Computed values

1. Sn-Pt-Ni compound SnPtNi$_{6}$ (No. 123): r2SCAN ρ 11.29 g/cc, avg. NN distance r$_{NN}$ 2.560 Å, lattice parameter along the a axis 3.663 Å, c-axis lattice parameter 14.60 Å, mean Pt-site bond distance (CN = 12) 2.568 Å
2. MoF$_{6}$ (molybdenum fluoride) (No. 162), at p = 2 GPa: HSE06+D3 (remark: doubtful: two programs disagree under rev-vdW-DF2) atomic volume 13.2 Å3/atom [observed: MoF6 (Pnma) at ambient pressure: volume 14.21 Å³/atom (diffraction)]
3. Sc-Ir-Ni-Pt compound Sc$_{2}$IrNi$_{2}$Pt (No. 2): HSE06 average DOS within approximately ±0.4 eV of the Fermi level 0.618 states/eV per atom
4. CrGaB$_{2}$O$_{6}$ (No. 148), uniaxially strained by +2.25% along [0001]: AK13 net magnetization 0.30 Bohr magnetons per atom
5. Pd-Au-Sn compound Pd$_{2}$AuSn (No. 123): HSEsol (remark: doubtful: it relaxed to a cell whose proportions differ from the given one's by over 8%) bulk modulus K 169 GPa
6. PbMgSn$_{3}$Se$_{2}$Te$_{3}$ (No. 38), under biaxial strain of +1% in the (001) plane: r2SCAN (remark: doubtful) strain energy 2.112 meV atom⁻¹
7. Rb2TlPO4 (Imm2): HSE06 heat of formation -2.04 eV atom⁻¹
8. HfSn2PtS8 (P3m1): vdW-DF-C09 electron effective mass 0.55 m_e
9. Ba3Pb2Ge2 (Immm): PBEsol atomic volume 34.8 Å3/atom
10. FeGe$_{2}$ (iron germanide) (No. 123), ferromagnetic (100) planes stacked antiferromagnetically: r2SCAN net magnetization 0.00 Bohr magnetons per atom
11. monoclinic KO$_{3}$Cl (No. 11): AM05 heat of formation -0.77 eV atom⁻¹ [observed: formation enthalpy -391 kJ/mol (298 K)]
12. Ag2PbSiO4 (I-4), at 4 GPa: HSE06 theoretical smallest direct gap 2.679 eV
13. LaNiO$_{2}$ (lanthanum nickel oxide) (No. 123), at p = 5 GPa: HSE06 average DOS within approximately ±0.2 eV of the Fermi level 0.068 states/eV per atom, spin polarisation near the Fermi level 74.10 %, highest spin magnetic moment among all atomic sites 1.008 μB
14. TaB$_{2}$ (tantalum boride) (No. 191), at the lattice parameters of CrB$_{2}$: PBEsol bulk modulus K 672 GPa [observed: TaB2 (AlB2-type hexagonal, P6/mmm): bulk modulus 336.3 GPa (powder, equation of state from high-pressure X-ray diffraction)]
15. Ta-Fe-Co compound Ta$_{5}$Fe$_{4}$Co (No. 123): PET-OMat-S (machine-learned potential) lowest optical phonon frequency at Γ (imaginary shown as negative) 44.91 1/cm
16. Lu3TiO (P4/mmm), on the lattice of Gd3TiO: r2SCAN net magnetization 0.61 Bohr magnetons per atom
17. Li$_{4}$SnS$_{4}$ (lithium tin sulfide) (No. 121): LDA heat of formation -1.04 eV atom⁻¹
18. TiCoNi$_{2}$Ge$_{2}$ (titanium cobalt nickel germanide) (No. 99), at the lattice parameters of TiPdNi$_{2}$Ge$_{2}$: PET-OMat-S (machine-learned potential) G$_{VRH}$ 34.32 GPa, Young's modulus E in the Hill approximation 93.78 GPa, elastic constant C$_{11}$ 142.3 GPa, elastic constant C$_{12}$ 103.3 GPa, elastic constant C$_{13}$ 94.31 GPa, elastic constant C$_{33}$ 190.9 GPa
19. BiScCl$_{6}$ (bismuth scandium chloride) (No. 148): PBEsol elastic constant C$_{13}$ 16.85 GPa, elastic constant C$_{33}$ 44.07 GPa, elastic constant C$_{44}$ 21.96 GPa, ν (Hill average) 0.219, aggregate compressional wave velocity V$_{P}$ 3.358 km s⁻¹, v$_{t}$ (polycrystal) 2.013 km s⁻¹
20. Nb-Ni compound NbNi$_{2}$ (No. 227): MN15-L average DOS within approximately ±0.2 eV of the Fermi level 1.712 states/eV per atom
21. PoSe3 (Im-3m), +2.25% biaxial strain in the (001) plane: PBEsol (remark: doubtful: the k-mesh, or the interpolation on it, may be too coarse) average DOS within approximately ±0.2 eV of the Fermi level 0.601 states/eV per atom, average band velocity magnitude at E$_{F}$ 11.94 10⁵ m/s
22. LaRu2GeSi (I4mm): r2SCAN atomic volume 18.3 Å3/atom
23. Zn2HgSe3 (P1): EV93 theoretical bandgap energy 0.62 eV
24. Ti$_{2}$AsPSe$_{8}$ (No. 12), -3.6% equibiaxial strain in (001), other strain components zero: r2SCAN+D3(BJ) average DOS within approximately ±0.4 eV of the Fermi level 0.312 states/eV per atom, strain energy 18.38 meV atom⁻¹, ⟨σ$_{∥}$⟩ (tension positive) -4.032 GPa